First-principles data

HSE06 hybrid DFT predicts that zinc-blende aluminum monophosphide (space group F-43m) has a V/N of 20.6 Å^3/atom.
DFT (PBE) gives α-zirconium monosilicide a V/N of 17.8 Å^3/atom. Experiment gives it a volume of 17.41 Å³/atom (diffraction).
DFT (PBEsol) gives hexagonal BeIrHf (space group P-62m) a V/N of 13.8 Å^3/atom.
DFT (PBE) predicts that orthorhombic CuCs2P (space group Cmcm) has a V/N of 34.1 Å^3/atom.
r2SCAN meta-GGA predicts that tetragonal Pt2Hf (space group I4/mmm) has a V/N of 17.2 Å^3/atom.
r2SCAN meta-GGA gives trigonal MoSr3O6 (space group P-31c) a V/N of 16.3 Å^3/atom.
r²SCAN+rVV10 predicts that Ruddlesden–Popper PbCs2I2Cl2 has a V/N of 42.9 Å^3/atom.
r²SCAN+U gives CsCrF6 (space group R3m) a V/N of 22.6 Å^3/atom.
DFT (PBEsol) gives orthorhombic K3Te7 (space group Cmmm) a V/N of 38.3 Å^3/atom.
r2SCAN meta-GGA gives tetragonal Zn2NiSr6 (space group I4/m) a V/N of 36.8 Å^3/atom.
r²SCAN+rVV10 predicts that Cs3Zr2Br9 (space group R3m) has a V/N of 34.1 Å^3/atom.
r²SCAN+rVV10 gives SnBr2 (space group Pnma) a V/N of 32.9 Å^3/atom.
r²SCAN+U gives C-type CrP3O9 (space group Cc) a V/N of 11.9 Å^3/atom. When it is measured, the volume is 11.86 Å³/atom (293 K, diffraction).
r2SCAN meta-GGA gives CuCrO(AsO4) (space group C2/c) a V/N of 11.6 Å^3/atom.
r2SCAN meta-GGA gives IrAsTe (space group Pca21) a V/N of 19.9 Å^3/atom.
r²SCAN+rVV10 gives cubic Rb2GeBr6 (space group Fm-3m) a V/N of 31.1 Å^3/atom.
r2SCAN meta-GGA gives tetragonal CdIr4NaGe4 (space group P4/mmm) a V/N of 17.6 Å^3/atom.
r²SCAN+rVV10 predicts that hexagonal AgKTe (space group P6_3/mmc) has a V/N of 30.7 Å^3/atom.
PBE0 gives cubic calcium zirconium hexafluoride (space group Fm-3m) a V/N of 19.5 Å^3/atom.
r2SCAN meta-GGA predicts that CsCl-type nickel monoaluminide has a V/N of 11.7 Å^3/atom. Experiment gives it a volume of 11.96 Å³/atom (diffraction).
r²SCAN+rVV10 gives tetragonal Cs2N3Br (space group P4/mmm) a V/N of 27.7 Å^3/atom.
r²SCAN+rVV10 gives orthorhombic Na2CsSb (space group Pmmn) a V/N of 38.0 Å^3/atom.
r²SCAN+rVV10 gives Cs2Mn3Te4 (space group Ibam) a V/N of 34.7 Å^3/atom. In the lab, it shows a volume of 35.18 Å³/atom (108 K, diffraction).
DFT (PBE) predicts that rhombohedral AlGa3Ni4 (space group R3) has a V/N of 12.6 Å^3/atom.